First-principles data

Compound  Space group  System  lab value  Method  Remark  Result
CoCuAl₂  Fm3̄m, No. 225  -  -  PBEsol  -  average DOS within approximately ±0.2 eV of the Fermi level 0.513 states/eV per atom; Fermi velocity averaged over the Fermi surface 5.535 10⁵ m/s; modulus of rigidity (Hill average) 70.14 GPa; Hill-averaged Young's modulus 183.8 GPa; elastic stiffness constant C11 202.7 GPa; elastic stiffness constant C12 141.0 GPa
SnCu₂Sb  P6̄m2, No. 187  -  -  vdW-DF-cx  -  average DOS within approximately ±0.2 eV of the Fermi level 0.390 states/eV per atom; Fermi velocity averaged over the Fermi surface 8.393 10⁵ m/s
B2 RuAl  -  pressure: 10 GPa  -  PBE  -  average DOS within approximately ±0.2 eV of the Fermi level 0.763 states/eV per atom; Fermi velocity averaged over the Fermi surface 5.745 10⁵ m/s; polarization-averaged intraband plasma energy 7.981 eV; ⟨ρλ⟩ (orientational average) 5.462 10⁻¹⁶ Ω m²
hcp Rb  P63/mmc  -  -  PBEsol+D3(BJ)  -  average DOS within approximately ±0.2 eV of the Fermi level 0.874 states/eV per atom; structural energy difference ΔE relative to the bcc phase 4.58 meV/atom
LaAuGe  P63mc  -  -  PBEsol  doubtful  average DOS within approximately ±0.2 eV of the Fermi level 0.180 states/eV per atom
NiAs-type SnCu  -  -  -  PBE+SOC  -  average DOS within approximately ±0.2 eV of the Fermi level 0.475 states/eV per atom
D022 VAl₃  -  -  -  PBEsol  doubtful  average DOS within approximately ±0.2 eV of the Fermi level 0.205 states/eV per atom
Ti₂AgAl  I4/mmm, No. 139  -  -  PBEsol  -  average DOS within approximately ±0.2 eV of the Fermi level 1.194 states/eV per atom; Fermi velocity averaged over the Fermi surface 3.297 10⁵ m/s; electron spin polarization in an energy window around EF -5.16 %; maximum site-projected spin moment 0.235 μB; polarization-averaged intraband plasma energy 4.921 eV; basal-plane Drude plasma energy ħω_p 5.306 eV
LaIr₂  Fd3̄m, No. 227  -  -  PBE  doubtful  average DOS within approximately ±0.2 eV of the Fermi level 0.544 states/eV per atom
VRuSi  F4̄3m, No. 216  constrained to the VCoSi lattice  -  LDA  -  average DOS within approximately ±0.2 eV of the Fermi level 1.236 states/eV per atom; Fermi velocity averaged over the Fermi surface 2.875 10⁵ m/s
LiAg  Pm3̄m, No. 221  constrained to the ScAg lattice  -  PBEsol  -  average DOS within approximately ±0.2 eV of the Fermi level 0.304 states/eV per atom
PtAg  P4/mmm, No. 123  constrained to the PtZn lattice  -  PBE  -  average DOS within approximately ±0.2 eV of the Fermi level 0.825 states/eV per atom; Fermi velocity averaged over the Fermi surface 4.539 10⁵ m/s
B1 ScP  -  pressure: 16 GPa  -  PW91  -  average DOS within approximately ±0.2 eV of the Fermi level 0.130 states/eV per atom
LaZn  Pm-3m  -1.5% biaxial strain in the (110) plane  -  r2SCAN  -  average DOS within approximately ±0.2 eV of the Fermi level 0.929 states/eV per atom; Fermi velocity averaged over the Fermi surface 4.624 10⁵ m/s; polarization-averaged intraband plasma energy 5.248 eV; ⟨ρλ⟩ (orientational average) 10.81 10⁻¹⁶ Ω m²
B2 ScPt  Pm-3m  -  -  r2SCAN  -  average DOS within approximately ±0.2 eV of the Fermi level 0.552 states/eV per atom; polarization-averaged intraband plasma energy 7.470 eV; ⟨ρλ⟩ (orientational average) 7.491 10⁻¹⁶ Ω m²
1T-PdTe₂  -  pressure: 1 GPa  PdTe2 (P-3m1) at ambient pressure: plasma energy = 4.5 eV (in the basal plane, 10 K, infrared reflectivity)  PBEsol  -  average DOS within approximately ±0.2 eV of the Fermi level 0.479 states/eV per atom; Fermi velocity averaged over the Fermi surface 6.786 10⁵ m/s; polarization-averaged intraband plasma energy 5.854 eV; basal-plane Drude plasma energy ħω_p 6.011 eV; ωp ∥ c 5.524 eV; ⟨ρλ⟩ (orientational average) 12.31 10⁻¹⁶ Ω m²
hexagonal close-packed La  -  -  -  r2SCAN  -  average DOS within approximately ±0.2 eV of the Fermi level 1.896 states/eV per atom; Fermi velocity averaged over the Fermi surface 3.570 10⁵ m/s; polarization-averaged intraband plasma energy 4.912 eV; basal-plane Drude plasma energy ħω_p 4.584 eV; ωp ∥ c 5.509 eV; ⟨ρλ⟩ (orientational average) 9.455 10⁻¹⁶ Ω m²
LaIn3  Pm-3m  -  -  r2SCAN  -  average DOS within approximately ±0.2 eV of the Fermi level 0.472 states/eV per atom; polarization-averaged intraband plasma energy 5.960 eV; ⟨ρλ⟩ (orientational average) 11.90 10⁻¹⁶ Ω m²
PtGa  P2₁3, No. 198  -  -  PBE  -  average DOS within approximately ±0.2 eV of the Fermi level 0.207 states/eV per atom
W₇Ti  P4̄m2, No. 115  -  -  r2SCAN  -  average DOS within approximately ±0.2 eV of the Fermi level 0.639 states/eV per atom
AgCuTi₂  P3m1, No. 156  constrained to the AgCuAl₂ lattice  -  r2SCAN  -  average DOS within approximately ±0.2 eV of the Fermi level 0.733 states/eV per atom; Fermi velocity averaged over the Fermi surface 2.054 10⁵ m/s; polarization-averaged intraband plasma energy 2.035 eV; basal-plane Drude plasma energy ħω_p 2.106 eV; ωp ∥ c 1.887 eV; ⟨ρλ⟩ (orientational average) 27.47 10⁻¹⁶ Ω m²
Mo₂N  P4₂/mnm, No. 136  -  -  r2SCAN  -  average DOS within approximately ±0.2 eV of the Fermi level 0.669 states/eV per atom
cubic Laves phase SrIr₂  -  -  -  PBE  -  average DOS within approximately ±0.2 eV of the Fermi level 1.036 states/eV per atom
TaAl  P3̄m1, No. 164  -  -  PBEsol  -  average DOS within approximately ±0.2 eV of the Fermi level 0.604 states/eV per atom; Fermi velocity averaged over the Fermi surface 4.212 10⁵ m/s